DFT results

Crystal, Space group, System, Functional, Remark, Result, measured
BaPdInZn2, I4mm, -, HSE, -, DOS within ~0.2 eV of EF 0.459 states/eV per atom, -
Y2CN2O2, "P63/mmc, no. 194", +1.5% uniaxial strain along [0001], DD-r2SCANH, -, calculated min. direct gap 6.251 eV, -
ordered Ga0.2Al0.8P0.4As0.6, "R3m, no. 160", -, PET-OMat-S (machine-learned potential), -, lowest zone-centre optic mode frequency (negative when imaginary) 49.65 cm^-1, -
GeP (germanium monophosphide), "R3m, no. 160", -, r2SCAN-L, -, calculated Eg 0.0 eV, GeP (C2/m): band gap = 0.9 eV
RbBaSrTlI6, R3, -, GGA-PBEsol, -, Hill shear modulus 3.26 GPa; Hill-averaged Young's modulus 9.07 GPa; elastic stiffness c11 20.67 GPa; elastic stiffness c12 14.62 GPa; elastic stiffness c13 11.99 GPa; elastic stiffness c33 13.66 GPa, -
YCu3Al2, Cmmm, -, SCAN, -, DOS within ~0.2 eV of EF 0.368 states/eV per atom, -
SiTe2F5, "C2/m, no. 12", -, rVV10, -, formation energy from the elements -2.3 eV per atom, -
ScHf3Zr2, P-62m, -, SevenNet-l3i5 (machine-learned potential), without LO-TO splitting, maximum zone-center phonon frequency (no LO-TO splitting) 140 cm^-1, -
CdB2ZrS3O3, "P1, no. 1", -, r²SCAN, -, theoretical density 3.565 g cm⁻³; average distance from each atom to its closest neighbor 1.677 angstrom; unit-cell edge length a 5.594 angstrom; b-axis length 5.686 angstrom; lattice parameter c 6.646 angstrom; mean Cd-site bond distance (CN = 12) 3.112 angstrom, -
LuC3O6H3, "R3m, no. 160", -, TM, -, mean atomic volume 9 Å³/atom, -
NiPd2Zn, Fm-3m, -, WC, -, formation energy from the elements -0.3 eV per atom, -
B2NP, "P-4m2, no. 115", at 6 GPa, PBE0, -, calculated Eg 2.1 eV, -
ordered Al0.5In0.5N, "Pmc21, no. 26", -, GGA-PBEsol, -, mean atomic volume 13 Å³/atom, -
ordered MgP0.5As1.5, "Cmc21, no. 36", -, r²SCAN, -, formation energy from the elements -0.3 eV per atom, -
Ti3Pt3GeSi2, "Imm2, no. 44", -, HSE, -, calculated Eg 1.7 eV, -
Ba2InSbO6, Fm-3m, -, GGA-PBEsol, -, mean atomic volume 14 Å³/atom, -
Ta4CSb2P, "P-3m1, no. 164", -, HSE, -, DOS within ~0.2 eV of EF 0.350 states/eV per atom, -
AgGaTe2 (silver gallium ditelluride), "R-3m, no. 166", -, HSE, -, DOS within ~0.2 eV of EF 0.430 states/eV per atom; mean magnitude of the group velocity on the Fermi surface 6.309 10⁵ m/s, -
Co2PdSn4, "R-3m, no. 166", -, r²SCAN, -, theoretical density 8.825 g cm⁻³; average distance from each atom to its closest neighbor 2.605 angstrom; unit-cell edge length a 4.081 angstrom; lattice parameter c 27.36 angstrom; mean Pd-site bond distance (CN = 8) 2.742 angstrom, -
ZrW2S5Se, "Cm, no. 8", +1.5% biaxial strain in the (001) plane, rVV10, without LO-TO splitting, maximum zone-center phonon frequency (no LO-TO splitting) 400 cm^-1, -
Mg2InN, "P63/mmc, no. 194", -, r²SCAN, -, DOS within ~0.2 eV of EF 0.249 states/eV per atom, -
Ti4O, "Pm-3m, no. 221", on the lattice of Zr4O, GGA-PBEsol, -, room-temperature resistivity 94 uOhm cm, -
MoSiGe, "P3212, no. 153", "+1.5% biaxial strain in the (0001) plane, other dimensions held", HISS, -, calculated min. direct gap 1.082 eV; energy relative to the unstrained structure 9.342 meV per atom; average of the two in-plane principal stresses (tension taken as positive) 6.955 GPa, -
CsIF6 (cesium hexafluoroiodate(V)), "R-3, no. 148", -2% biaxial strain in the (10-10) plane, LDA, -, mean atomic volume 16 Å³/atom, -
NaAgZnSiTe4, I-4, -, r2SCAN+D4, doubtful: it includes the strain energy of another functional's geometry, excess enthalpy over a mechanical mixture of I-4 Na2ZnSiTe4 and I-4 Ag2ZnSiTe4 7.169 meV per atom, -
KGdPo2, "P63/mmc, no. 194", -, r²SCAN, -, lowest zone-centre optic mode frequency (negative when imaginary) 21.30 cm^-1, -
ilmenite-type zinc metatitanate, -, +0.75% uniaxial strain along [0001], GGA-PBEsol, -, calculated Eg 3.1 eV, unstrained ZnTiO3 (R-3): band gap = 3.1 eV
K2WO2F4, "C2/m, no. 12", -, r²SCAN, -, theoretical density 4.522 g cm⁻³; average distance from each atom to its closest neighbor 2.083 angstrom; unit-cell edge length a 10.25 angstrom; b-axis length 5.672 angstrom; lattice parameter c 4.676 angstrom; conventional unit-cell parameter β 91.27 degrees, -
ordered Ga0.5Al1.5NSb, "Cmm2, no. 35", -, r²SCAN, without LO-TO splitting, maximum zone-center phonon frequency (no LO-TO splitting) 759 cm^-1, -
KNbSe3, "Amm2, no. 38", -, GGA-PBEsol, -, Hill shear modulus 14.07 GPa; Hill-averaged Young's modulus 37.69 GPa; VRH Poisson's ratio 0.339; longitudinal acoustic velocity (polycrystalline average) 3.528 km/s; polycrystalline shear wave velocity 1.739 km/s; Debye characteristic temperature from elastic data 195.4 K, -
P2Se, "P21/m, no. 11", -, PET-OMat-S+D3(BJ) (machine-learned potential), -, bulk modulus B0 36 GPa, -
ordered K1.5Na0.5S2O5, "Pm, no. 6", -, HSE, -, calculated min. direct gap 4.712 eV, -